Calculated properties

When rock salt gadolinium nitride is calculated with vdW-DF3-opt2, the spin moment of Gd is 6.86 μB. Measurements on GdN (Fm-3m) find an ordered moment of 7 μB (film, 79.4 nm, for Gd, SQUID saturation magnetisation). We ran r2SCAN0 on Nd₂Te₃ (neodymium(III) telluride) (space group Pnma) (remark: 4f levels left out) and found that its calculated least direct gap is 1.21 eV. Experiment gives Nd2Te3 (Th3P4 type, I-43d) a band gap of 0.6 eV. When K₄Nb₂S₁₁ (space group Pca2₁) is calculated with r2SCAN meta-GGA, the cohesive energy is 3.95 eV per atom. When rock salt europium telluride is calculated with r2SCAN meta-GGA, the longitudinal speed of sound is 3.24 km/s, the transverse speed of sound is 1.96 km/s and the Debye temperature is 192 K. Experiment gives it a Debye temperature of 189 K (NaCl type, from elastic constants). We ran r2SCAN meta-GGA on Bi₂Hg₃S₂Cl₈ (space group C2/m) and found that its lattice constant a is 13.093 Å, its lattice constant b is 7.490 Å, its lattice constant c is 9.389 Å and its cell angle β is 116.99 degrees. Experiment gives it a = 12.938, b = 7.383, c = 9.261 Å (on the paper's own axes). When chalcopyrite silver gallium sulfide (space group I4̄2d) is calculated with r2SCAN+D4, the volume is 21.2 Å³/atom. When AgGaS2 (I-42d) is measured, the volume is 21.15 Å³/atom (diffraction). We ran LAK on Cs₅P₅Se₁₂ (space group P4̄) (lattice parameters and atomic positions from r2SCAN+rVV10) and found that its calculated band gap is 1.88 eV. As measured, it has an optical gap of 2.17 eV (approximate absorption edge). When CdCl2-type NiCl2 (space group R-3m) is calculated with PBE0, the calculated least direct gap is 5.13 eV. When NiCl2 (R-3m) is measured, the band gap is 4.7 eV. We ran r2SCAN+U on corundum-type vanadium sesquioxide and found that its spin moment of V is 1.46 μB. Experiment gives it an ordered moment of 1.2 μB (for V). When C14 Laves phase TiCr₂ is calculated with BLYP, the elastic constant C33 is 263 GPa, the elastic constant C44 is 42.3 GPa and the elastic constant C66 is 71.8 GPa. We ran MS2 on 1T-titanium disulfide and found that its calculated least direct gap is 0.73 eV. When LiClO₄ (lithium perchlorate) (space group Pnma) is calculated with PBE+D3, the formation energy is -0.63 eV/atom. Experimentally, LiClO4 (Pnma) has a formation enthalpy of -381 kJ/mol, or -0.6581 eV/atom (298.15 K, evaluated thermochemical table). We ran LAK on Sc5Sn3 (space group P63/mcm) and found that its net magnetic moment is 0.00 μB/atom. When CsInTe2 (space group C2/c) is calculated with DFT-LDA (remark: it relaxed far from the starting structure), the volume is 40.0 Å³/atom. In the lab, it shows a volume of 42.56 Å³/atom (293 K, diffraction). We ran DFT-LDA on AlB2-type hafnium diboride and found that its formation energy is -1.10 eV/atom. Measurements on it find a formation enthalpy of -336.6 kJ/mol (hexagonal, 298 K). We ran optB86b-vdW on Mn₂SiO₄ (manganese orthosilicate) (space group Pnma) and found that its longitudinal speed of sound is 6.60 km/s, its transverse speed of sound is 3.25 km/s and its Debye temperature is 478 K. Experimentally, it has a longitudinal speed of sound of 6.988 km/s (olivine, single crystal, 298 K, Hill average of single-crystal constants, resonance), a transverse speed of sound of 3.634 km/s (300 K, isotropic average, from elastic constants) and a Debye temperature of 533 K (single crystal, from elastic constants, mean sound speed from measured single-crystal elastic constants). We ran PBE+D3 on InBr₃ (indium(III) bromide) (space group C2/m) and found that its calculated band gap is 2.40 eV. When Bi₂MnTe₄ (manganese bismuth telluride) (space group R3̄m) is calculated with vdW-DF3-opt2, the formation energy is -0.16 eV/atom. We ran evGW0 on AgBiP2S6 (space group P-1) (on the r2SCAN+rVV10 structure) and found that its calculated band gap is 2.21 eV. In experiments on it, the band gap is 1.7 eV (powder, 295 K, diffuse reflectance). When L12 CrPt₃ is calculated with AM05, the lattice constant a is 3.854 Å. Experiment gives it a = 3.874 Å (quoted Cr-Cr distance along the cube edge). When cadmium chromium sulfide thiospinel is calculated with optB88-vdW, the spin moment of Cr is 2.73 μB. In experiments on it, the ordered moment is 3 μB (normal cubic spinel, single crystal, for Cr, 2 K, SQUID magnetometry). When double perovskite barium yttrium tantalate (space group Fm3̄m) is calculated with r2SCAN+D3, the electronic permittivity is 4.26. We ran OFR2 on cubic aluminum phosphide and found that its volume is 20.4 Å³/atom. When MoF₅ (molybdenum pentafluoride) (space group C2/m) is calculated with r2SCAN meta-GGA, the lattice constant a is 9.598 Å, the lattice constant b is 14.302 Å, the lattice constant c is 5.137 Å and the cell angle β is 96.85 degrees. Experiment gives it a = 9.65, b = 14.245, c = 5.31 Å (293 K, powder XRD, on the paper's own axes). We ran G₀W₀@r2SCAN on α-TeO2 (space group P41212) (on the r2SCAN structure) and found that its calculated least direct gap is 4.66 eV. Experiment gives it a smallest direct gap of 3.79 eV (alpha-TeO2 (paratellurite), powder, diffuse reflectance spectroscopy). We ran r2SCAN+rVV10 on WOCl₄ (tungsten oxytetrachloride) (space group I4) and found that its lattice constant a is 8.429 Å and its lattice constant c is 3.901 Å. Experimentally, WOCl4 (I4) has a = 8.463, c = 3.989 Å (tetragonal, X-ray powder diffraction). When Ba5Nb4O15 (space group P-3m1) is calculated with vdW-DF3-opt2, the lattice constant a is 5.797 Å and the lattice constant c is 11.769 Å. In the lab, it shows a = 5.79, c = 11.794 Å (powder XRD). We ran B3LYP on vacancy-ordered double perovskite rubidium hexabromostannate (space group Fm3̄m) (lattice parameters and atomic positions from r2SCAN+rVV10) and found that its calculated least direct gap is 2.49 eV. When rock salt europium sulfide is calculated with BEEF-vdW, with its ensemble's spread, the formation energy is -2.20 eV/atom. Measurements on EuS (Fm-3m) find a formation enthalpy of -106.7 kcal/mol (298 K). When Tl₃AsSe₃ (thallium arsenic selenide) (space group R3m) is calculated with PBE+D3, the isotropic shear modulus is 7.44 GPa, the isotropic Young's modulus is 20.1 GPa, the isotropic Poisson's ratio is 0.352, the elastic constant C11 is 31.7 GPa, the elastic constant C12 is 15.8 GPa and the elastic constant C13 is 19.1 GPa. Experimentally, it has a C11 of 33.9 GPa (acoustic velocity). When 2H-molybdenum diselenide is calculated with optB88-vdW, the lattice constant a is 3.332 Å and the lattice constant c is 13.170 Å. In the lab, it shows a = 3.292, c = 12.936 Å (X-ray diffraction). When monoclinic thallium gallium diselenide is calculated with B3LYP (remark: it relaxed far from the starting structure), the calculated band gap is 2.56 eV. Experiment gives it a band gap of 1.93 eV (indirect).